Simulation summary

Q: What does PW91 give for HfTi3O8 (Pmmm, no. 47) (remark: doubtful)?
A: The me* is 0.95 mₑ.

Q: What does MACE-MPA-0+D3(BJ) (machine-learned potential) give for Mo3WS8 (Imm2, no. 44) (ε_[001] = +0.75%, uniaxial)?
A: The strain energy is 0.825 meV/atom and the uniaxial stress (+ tensile, − compressive) is 1.981 GPa.

Q: What does PBE+D3(BJ) give for Al3P2As (P3m1) (-1% uniaxial strain along [0001])?
A: The strain energy is 0.964 meV/atom and the uniaxial stress (+ tensile, − compressive) is -1.463 GPa.

Task: estimate the SevenNet-l3i5 (machine-learned potential) result for Pb3SnTi2O9 (P4mm, no. 99).
Answer: atomic volume 15 Å3/atom

Q: What does PET-OMAD-S (machine-learned potential) give for cubic SrHfO3 (Pm-3m)?
A: The relative energy E_rel (reference: P4mm structure) is 1.02 meV/atom.

Task: estimate the GGA-PBEsol result for TaVSe2 (R-3m, no. 166) (remark: doubtful).
Answer: density of states within about 0.2 eV of the Fermi energy 1.129 states/eV per atom and avg. Fermi velocity vF 3.269 10⁵ m/s

Task: estimate the GGA-PBE result for CoO (R-3m).
Answer: magnetization M 0.0 Bohr magnetons per atom

Task: estimate the PW91 result for ζ-Mn2N (Pbcn, no. 60).
Answer: density of states within about 0.4 eV of the Fermi energy 0.896 states/eV per atom, spin polarisation of the electronic states near the Fermi level 5.53 % and maximum local spin moment 1.940 μ_B
Measurements on it find an ordered moment of 1.4 μB (ξ-Fe2N type, for Mn, 230 K, neutron diffraction).

Task: estimate the GGA-PBE result for alpha-ThSi2-type SrSi2 (+1.5% isotropic strain within the (001) plane).
Answer: density of states within about 0.2 eV of the Fermi energy 0.310 states/eV per atom, strain energy 3.117 meV/atom and mean biaxial stress (tension positive) 1.455 GPa

Task: estimate the GGA-PBE result for Ni2Ge (Pnma, no. 62) (+0.5% isotropic strain within the (100) plane).
Answer: density of states within about 0.4 eV of the Fermi energy 0.503 states/eV per atom, strain energy 0.347 meV/atom and mean biaxial stress (tension positive) 1.098 GPa

Task: estimate the r2SCAN meta-GGA result for NiAs-type PtSn (ε_[0001] = -1.5%, uniaxial).
Answer: atomic volume 20 Å3/atom
In experiments on unstrained PtSn (P63/mmc), the volume is 19.78 Å³/atom (diffraction).

Task: estimate the r2SCAN meta-GGA result for Al3Nb3N8 (P-6, no. 174) (remark: doubtful).
Answer: mh* (harmonic average over directions) 1.375 mₑ

Q: What does GGA-PBEsol give for Pb2SSe (Fd-3m, no. 227) (remark: doubtful: it includes the strain energy of another functional's geometry)?
A: The energy difference ΔE with respect to the Pmm2 ordered configuration is -10.18 meV/atom.

Task: estimate the PET-OMat-S (machine-learned potential) result for TiCrRu2N2 (P4mm, no. 99).
Answer: formation energy from the elements 0.1 eV per atom

Task: estimate the PET-OMAD-S (machine-learned potential) result for SrTiB4C4 (P4/m, no. 83) (remark: without LO-TO splitting).
Answer: highest optical phonon frequency at Γ 1376 cm^-1

Q: What does GGA-PBEsol give for rutile GeO2 (P42/mnm) (remark: doubtful)?
A: The incompressibility is 242 GPa.
As measured, it has a bulk modulus of 258 GPa (rutile, K' assumed 7).

Task: estimate the GGA-PBE result for V2Sn2S7Se (Cm, no. 8) (spin-paired calculation).
Answer: atomic volume 23 Å3/atom

Task: estimate the r2SCAN meta-GGA result for MnCoPd2 (Pmmm, no. 47).
Answer: density of states within about 0.4 eV of the Fermi energy 0.774 states/eV per atom and maximum local spin moment 4.060 μ_B

Q: What does GGA-PBEsol give for YIn2N3 (Immm, no. 71) (using the YSc2N3 cell parameters)?
A: The G_VRH is 119.5 GPa, the E_VRH is 306.8 GPa, the νH is 0.283, the speed of sound (longitudinal, polycrystalline) is 6.969 km/s and the S-wave velocity of the polycrystalline material is 3.831 km/s.

Task: estimate the PET-OMAD-S+D3(BJ) (machine-learned potential) result for chalcopyrite CuGaSe2 (+1.5% isotropic strain within the (001) plane).
Answer: atomic volume 21 Å3/atom
In experiments on unstrained CuGaSe2 (I-42d), the volume is 21.76 Å³/atom (293 K, diffraction).

Q: What does GGA-PBE give for Mg3MnTe4 (P-4m2) (+0.75% biaxial strain in the (001) plane)?
A: The cell parameter a is 4.595 Å, the c lattice constant is 12.77 Å, the mass density is 3.929 g/cm3, the mean nearest-neighbor separation is 2.787 Å, the distance from magnesium to the closest atom in its first coordination shell is 2.816 Å and the maximum distance from Mg to its first-shell neighbors is 2.823 Å.

Task: estimate the TPSS result for Ti2NbTa2C5 (R3m) (at 4.5 GPa).
Answer: density of states within about 0.2 eV of the Fermi energy 0.301 states/eV per atom

Task: estimate the DFT-LDA result for NiPS3 (C2/m, no. 12) (remark: doubtful: the gap is so narrow that the bands may be inverted).
Answer: mh* (harmonic average over directions) 0.671 mₑ

Task: estimate the AM05 result for GeNi2O4 (I-42m) (on the lattice of GeCu2O4).
Answer: magnetization M 0.1 Bohr magnetons per atom